First-principles data

[DFT-r2SCAN] tetragonal BiZr₂Sc₂Sb (space group I4mm), at the lattice parameters of Sc₂Ti₂BiSb: calculated band-gap energy = 0.00 eV
[TM] cubic Cd₃GeN (space group Pm3̄m): calculated band-gap energy = 0.00 eV
[DFT (LDA)] MgV2S6 (space group C2/m), -1.5% biaxial strain in the (001) plane: calculated band-gap energy = 0.64 eV
[HISS] Ba4MgZn (space group P4/mmm): calculated band-gap energy = 0.00 eV
[HSE12s+SOC] Zn2Sn2SeTe3 (space group R3m): calculated band-gap energy = 0.00 eV
[DFT-PBEsol] cubic Mo₄ZrSc (space group F4̄3m): calculated band-gap energy = 0.00 eV
[vdW-DF3-opt2] cubic Mg₄Sr₃Ba (space group Im3̄m): calculated band-gap energy = 0.00 eV
[SOGGA] monoclinic CuLaO₂ (space group C2/m): calculated band-gap energy = 2.45 eV
[r2SCANh] tetragonal HgLi₂S₂ (space group I4/mmm): calculated band-gap energy = 1.80 eV
[HSEsol] orthorhombic Ta₂TiC₂ (space group Immm): calculated band-gap energy = 0.00 eV
[HSE12] D019 SnFe₃, -1% uniaxial deformation along [11̄00]: calculated band-gap energy = 0.00 eV
[rev-vdW-DF2] 2H-WSe2 (space group P63/mmc), +1.5% uniaxial strain along [11-20]: calculated band-gap energy = 0.92 eV; vs experimental value: unstrained WSe2 (2H, P63/mmc): band gap 1.2 eV